compound & symmetry & system & functional & remark & result & expt. \\
\hline
AuIn2 & Pnma & -1% biaxial strain in the (010) plane & PET-MAD-S 1.6 (machine-learned potential) & - & volume per atom 22.4 Å3/atom & unstrained AuIn2 (Fm-3m): volume 22.91 Å³/atom (diffraction) \\
Xe & Im$\bar{3}$m, No. 229 & - & SCAN & - & calculated smallest direct gap 6.895 eV & Xe (Fm-3m): band gap 9.3 eV (exciton series limit in absorption and reflection) \\
TiNbC & R3m & - & SevenNet-l3i5 (machine-learned potential) & without LO-TO splitting & top zone-centre optical mode 634 cm-1 & - \\
SnNbSe$_{4}$ & C2/m, No. 12 & using the NbSnS$_{4}$ cell parameters & rev-vdW-DF2 & - & N(E) within ~0.2 eV of E$_{F}$ 0.375 states/eV per atom & - \\
RuPt2AgCu4 & R-3m & - & BEEF-vdW & - & N(E) within ~0.2 eV of E$_{F}$ 0.639 states/eV per atom; spin polarization ratio near the Fermi energy -44.15 %; maximum site-projected spin moment 1.489 μB & - \\
MnPtCo$_{2}$ & Pmmm, No. 47 & - & DFT-PBEsol & not the ground state & total magnetic moment per atom 0.85 μB/atom & - \\
TiNb3B4 & Pmm2 & - & DFT-r2SCAN & - & bulk modulus K 258 GPa & - \\
Sc$_{4}$CGa$_{2}$ & I4/mmm, No. 139 & using the Y$_{4}$CGa$_{2}$ cell parameters & DFT-r2SCAN & - & bulk modulus K 12 GPa & - \\
MgScPt4Ge2 & Amm2 & - & DFT-PBEsol & - & volume per atom 16.2 Å3/atom & - \\
GeBiSbTe4 & P21/m & - & r²SCAN+rVV10 & - & volume per atom 32.0 Å3/atom & - \\
Ag$_{3}$Co$_{4}$ & I4/mmm, No. 139 & - & DFT-PBEsol & - & N(E) within ~0.2 eV of E$_{F}$ 0.743 states/eV per atom; spin polarization ratio near the Fermi energy -59.50 %; maximum site-projected spin moment 1.698 μB & - \\
W3S2Se4 & P3m1 & +1.5% uniaxial strain along [11-20], other dimensions held & HLE16 & - & calculated electronic band gap 0.42 eV & - \\
ZrHfN$_{2}$ & C2/m, No. 12 & (001)-plane biaxial strain: +0.5% & DFT-PBEsol & - & N(E) within ~0.4 eV of E$_{F}$ 0.311 states/eV per atom; E(ε) − E(0) 0.824 meV/atom; half-trace of the in-plane stress tensor (compression negative) 2.486 GPa & - \\
C$_{20}$H$_{10}$N$_{2}$ & P$\bar{1}$, No. 2 & P = 2 GPa & rVV10 & - & average electron effective mass 2.36 mₑ & - \\
MnSrTeO$_{6}$ & P312, No. 149 & - & LDA+U & - & m$_{h}$* (harmonic average over directions) 2.872 mₑ; maximum site-projected spin moment 2.949 μB & - \\
Au$_{3}$ZrS$_{4}$ & P$\bar{4}$3m, No. 215 & - & PET-OMat-S (machine-learned potential) & - & ΔE$_{f}$ -0.46 eV/atom & - \\